First-principles data

LaBiGa2O6 [P4/mmm]
functional: PBE0@PBE
calculated minimum direct energy gap: 4.898 eV

stishovite (SiO2) [P42/mnm], +2.4% shear strain between [100] and [001]
functional: GLLB-SC
calculated minimum direct energy gap: 8.957 eV
lab value: unstrained SiO2 (P42/mnm): optical gap = 8.75 eV (single crystal, 290 K, optical absorption threshold)

Zn3S2Se [Cm], -0.8% uniaxial strain along [100]
functional: GLLB-SC
calculated minimum direct energy gap: 3.017 eV

Ba2ScTaO6 [P4/mmm]
functional: HSE06
calculated minimum direct energy gap: 2.568 eV
lab value: Ba2ScTaO6 (Fm-3m): band gap = 4.66 eV (powder, diffuse reflectance)